Computed values

At the the learned potential PET-OMat (on structures that it relaxed and DFT didn't) level, CrAsO4 (chromium(III) arsenate) (space group I4_1md) (ion: Li, by: interstitial) shows a migration barrier for interstitial Li, by a learned potential of 0.03 eV and a migration barrier for interstitial Li in all three directions, by a learned potential of 2.01 eV. At the r²SCAN+U level, Cr3O2 (space group C2/m) shows a net magnetic moment of 0.00 μB/atom. At the PBE level, ReTa (space group Pm-3m) shows a computed band gap of 0.00 eV. According to r²SCAN, SnCs2S3 (space group C2/m) has a volume of 37.2 Å³/atom. According to r²SCAN, CoW2B2 (space group Immm) has a volume of 10.2 Å³/atom. Measurements on it find a volume of 10.26 Å³/atom (diffraction). According to HSE06, Li2Cu2O3 (space group Immm) has a volume of 10.9 Å³/atom. At the HSE06 level, Ba9Hf7O25H4 (space group P1) shows a volume of 14.1 Å³/atom. According to r²SCAN, CrMnSr2O6 (space group P-1) has a volume of 11.6 Å³/atom.